| Crystal | Symmetry | System | Method | Remark | Result | measured |
|---|---|---|---|---|---|---|
| Bi2Hg3S2Cl8 | C2/m | on the r2SCAN+rVV10 structure | evGW0 | - | computed lowest direct bandgap 4.95 eV | optical gap = 3.26 eV (at an unstated temperature, by optical measurement) |
| TlSe-type thallium indium ditelluride | - | lattice parameters and atomic positions from r2SCAN+rVV10 | r2SCANh | - | computed lowest direct bandgap 1.33 eV | - |
| BiMnO3 | C2/c | - | SCAN | - | total magnetic moment per atom 0.80 μB per atom | saturation moment per atom = 0.72 μB (monoclinic distorted perovskite, ceramic, 5 K, magnetometry) |
| cubic potassium niobate | - | - | r2SCANh | - | stiffness matrix element C33 441 GPa; stiffness matrix element C44 105 GPa; stiffness matrix element C66 105 GPa | C44 = 90 GPa (cubic, high-temperature cubic phase) |
| Td-tungsten ditelluride | - | - | AM05 | it relaxed far from the starting structure | mean atomic volume 40.8 Å³ per atom | - |
| cubic Laves phase GdRh2 | - | - | B3LYP | - | spin moment of gadolinium 7.08 Bohr magnetons | - |
| L12 scandium trialuminide | - | - | vdW-DF2 | - | formation energy from the elements -0.46 eV/atom | formation enthalpy = -174 kJ/mol (L12 ordered cubic, 300 K) |
| Cs2CdSn3Se8 | P2_12_12_1 | - | r²SCAN | - | cohesive energy (Ec) 3.12 eV/atom | - |
| NaCl-type calcium selenide | - | - | vdW-DF3-opt2 | - | mean atomic volume 25.5 Å³ per atom | - |
| L12 ZrRh3 | Pm-3m | - | r2SCAN+D4 | - | stiffness matrix element C33 353 GPa; stiffness matrix element C44 156 GPa; stiffness matrix element C66 156 GPa | - |
| Y5Sn3 | P6_3/mcm | - | B3LYP | - | formation energy from the elements -0.82 eV/atom | formation enthalpy = -582.4 kJ/mol (calorimetry) |
| kagome Fe3Sn2 | - | - | rev-vdW-DF2 | - | lattice parameter a 5.294 angstrom; c-axis lattice parameter 19.612 angstrom | a = 5.344, c = 19.845 Å (rhombohedral) |
| rhombohedral perovskite LAO | - | - | HSEsol | - | lattice parameter a 5.321 angstrom; c-axis lattice parameter 12.978 angstrom | a = 3.792 Å (pseudocubic, 298 K, pseudocubic cell) |
| marcasite-type osmium diphosphide | Pnnm | r²SCAN-relaxed geometry | HSE06 with spin-orbit coupling | - | computed lowest direct bandgap 1.61 eV | - |
| Ti2CS MAX phase | - | - | HSEsol | - | B0 211 GPa | bulk modulus = 191 GPa (powder, synchrotron X-ray diffraction in a diamond anvil cell to 47 GPa) |
| iridarsenite (iridium diarsenide) | - | - | r2SCAN+D3 | - | computed band gap 0.92 eV | optical gap = 1.0 eV (arsenopyrite type, powder, 298 K, approximate value, diffuse reflectance) |